* BiNbO<sub>4</sub> (C2/c): DD-r2SCANH with spin-orbit coupling theoretical energy gap 3.73 eV [measured: BiNbO4 (phase not stated): band gap 2.6 eV]
* B<sub>3</sub>BeMn<sub>4</sub> (Imm2): r2SCAN meta-GGA theoretical energy gap 0.00 eV
* Be<sub>4</sub>Te<sub>5</sub>Zn (P3m1): HSE06 hybrid DFT theoretical energy gap 2.40 eV
* GeInS (P-3m1): DD-r2SCANH with spin-orbit coupling theoretical energy gap 1.22 eV
* CuO<sub>3</sub>Pt<sub>2</sub> (Cccm): HSE06 hybrid DFT theoretical energy gap 2.16 eV
* CdO<sub>4</sub>Zn<sub>3</sub> (P-4m2): HSE06 hybrid DFT theoretical energy gap 1.68 eV [measured: CdO4Zn3 (alloy, P63mc): band gap 2.46 eV (film, near-band-edge luminescence)]
* NiPdS<sub>3</sub> (P2<sub>1</sub>/m): HSE06 hybrid DFT theoretical energy gap 1.37 eV
* AuInMgS<sub>3</sub> (R3m): DD-RSH-CAM with spin-orbit coupling theoretical energy gap 3.23 eV
* Al<sub>6</sub>Ca<sub>6</sub>Ga<sub>6</sub>Hf<sub>6</sub>La<sub>6</sub>O<sub>48</sub>SbSc (R-3): r2SCAN meta-GGA theoretical energy gap 2.36 eV
* LiInSi (P63mc): HSE06 hybrid DFT theoretical energy gap 0.44 eV
* CsO<sub>8</sub>Sb<sub>3</sub> (P-3m1): HSE06 hybrid DFT theoretical energy gap 3.52 eV
* AlGaO<sub>6</sub>Te (P-31c): HSE06 hybrid DFT theoretical energy gap 3.99 eV
* HfNa<sub>2</sub>O<sub>3</sub> (C2/m): r2SCAN meta-GGA theoretical energy gap 5.44 eV
* BF<sub>6</sub>H<sub>2</sub>P (P1): HSE06 hybrid DFT theoretical energy gap 8.68 eV
* CIr<sub>2</sub>Ti<sub>3</sub>Zn (Fd-3m): DFT (PBEsol) theoretical energy gap 0.00 eV
* GaSe (Pnnm): r2SCANh theoretical energy gap 2.01 eV [measured: GaSe (layered): band gap 2.05 eV]